## ordered Mg0.8Zn0.2O (space group No. 166), -0.5% uniaxial strain along [0001]
rigid-ion Morse (force field) results
volume: 9.4 Å³/atom

## α-quartz silica (space group No. 154), +3.6% biaxial strain in the (0001) plane
Tersoff (force field) results
volume: 14.2 Å³/atom
lab value: unstrained SiO2 (P3221): volume = 13.03 Å³/atom (diffraction)

## NbWMo2 (space group No. 10), -2% biaxial strain in the (001) plane
revTPSS results
volume: 15.7 Å³/atom

## Mg2Co3Cu3C2 (space group P-4m2), at 5 GPa
PET-OMat-S (machine-learned potential) results
volume: 11.1 Å³/atom

## ZrWC2 (space group No. 25), -2% uniaxial strain along [001]
DFT-r2SCAN results
volume: 11.8 Å³/atom

## Al5C3As (space group No. 186)
PET-MAD-S 1.6 (machine-learned potential) results
volume: 13.6 Å³/atom

## ordered Ta0.5Nb0.5Ru (space group No. 123)
DFT-PBEsol results
volume: 15.6 Å³/atom

## Na2VOsO6 (space group No. 148)
CHGNet 0.3.0 (machine-learned potential) results
volume: 11.0 Å³/atom

## lead tin fluoride (PbSnF4) (space group No. 20)
DFT-PBEsol results
volume: 17.5 Å³/atom

## ordered Mg0.25Zn0.75O (space group No. 121), -0.75% biaxial strain in the (100) plane
rigid-ion Morse (force field) results
volume: 11.7 Å³/atom

## Ho2Co2Hg (space group No. 127)
DFT-PBE results
volume: 19.5 Å³/atom

## NaY3S3TeSe (space group No. 174)
DFT-PBEsol results
volume: 37.4 Å³/atom

## ordered Cd0.2Zn0.8Se (space group No. 119), -1.2% biaxial strain in the (001) plane
DFT (LDA) results
volume: 22.7 Å³/atom

## ordered W0.5Mo0.5S2 (space group No. 160)
SevenNet-l3i5+D3(BJ) (machine-learned potential) results
volume: 17.3 Å³/atom

## hexagonal-diamond germanium
DFT-PBEsol results
volume: 23.0 Å³/atom
lab value: Ge (Fd-3m): volume = 22.63 Å³/atom (diffraction)

## tetragonal zirconium dioxide
rigid-ion Morse (force field) results
remark: doubtful
volume: 11.0 Å³/atom
lab value: volume = 11.16 Å³/atom (diffraction)

## ZrWAlC (space group No. 187), at 8 GPa
DFT-PBEsol results
volume: 14.2 Å³/atom

## calcium pyroniobate (Ca2Nb2O7) (space group No. 36)
SevenNet-l3i5 (machine-learned potential) results
volume: 13.6 Å³/atom
lab value: Ca2Nb2O7 (Pna21): volume = 12.73 Å³/atom (293 K, diffraction)

## STO (SrTiO3) (space group No. 99)
DFT-PBEsol results
volume: 11.9 Å³/atom
lab value: SrTiO3 (Pm-3m): volume = 11.91 Å³/atom (diffraction)

## Mo3Co (space group No. 65)
EAM (force field) results
remark: doubtful: it relaxed to a cell whose proportions differ from the given one's by over 8%
volume: 14.8 Å³/atom

## CaGa2PbO6 (space group R-3), at 3 GPa
PET-OMat-S (machine-learned potential) results
volume: 13.6 Å³/atom

## ordered Hf1.5Zr0.5N (space group No. 38)
SevenNet-l3i5 (machine-learned potential) results
volume: 15.8 Å³/atom

## RuIr2Ni (space group No. 156)
DFT-PBEsol results
volume: 13.1 Å³/atom

## MnAuAl4 (space group No. 97)
SevenNet-0 (machine-learned potential) results
remark: doubtful: it relaxed to a cell whose proportions differ from the given one's by over 8%
volume: 16.1 Å³/atom